First-principles data

Task: estimate the DFT-PBEsol result for Nb2GaC MAX phase (space group P63/mmc) (+2.4% biaxial strain in the (10-10) plane).
Answer: volume 14.6 Å³ per atom

Task: estimate the r²SCAN+rVV10 result for Hf3PbC (space group Cmcm).
Answer: volume 18.5 Å³ per atom

Q: What does PET-MAD-S 1.6 (machine-learned potential) give for In2Ga3BP6 (space group Pmm2)?
A: The formation energy is -0.30 eV per atom.

Q: What does DFT-HSE06 give for Li3Cl2At (space group Imm2) (+1.2% biaxial strain in the (001) plane)?
A: The theoretical smallest direct gap is 4.284 eV.

Q: What does DFT-r2SCAN give for TaIrSi (space group F-43m) (-4.5% uniaxial strain along [111])?
A: The theoretical band gap is 0.85 eV.

Q: What does LDA+SOC give for Hf2SiB6 (space group P6/mmm)?
A: The density of states within about 0.2 eV of the Fermi level is 0.201 states/eV per atom.

Q: What does DFT-PBEsol give for Mn2FeGa (space group P4/mmm) (remark: without LO-TO splitting)?
A: The highest zone-center phonon frequency is 321 cm⁻¹.

Q: What does DFT-PBEsol give for LaSeF (space group P63/mmc)?
A: The theoretical band gap is 1.56 eV.
Experimentally, it has a band gap of 2.81 eV (powder, diffuse reflectance).

Task: estimate the DFT-HSE06 result for MoAgGa2 (space group P4/mmm) (remark: without LO-TO splitting).
Answer: highest zone-center phonon frequency 231 cm⁻¹

Task: estimate the DFT-r2SCAN result for Ca2MgCrO6 (space group I4/m) (remark: without LO-TO splitting).
Answer: highest zone-center phonon frequency 794 cm⁻¹

Q: What does DFT-PBEsol give for Cs3KAg4O4 (space group P1)?
A: The volume is 28.2 Å³ per atom.

Task: estimate the DFT (LDA) result for GaAl2N3 (space group P-3m1) (+1.2% shear strain between [0001] and [1-100]).
Answer: energy relative to the unstrained cell 0.724 meV/atom and shear stress 2.253 GPa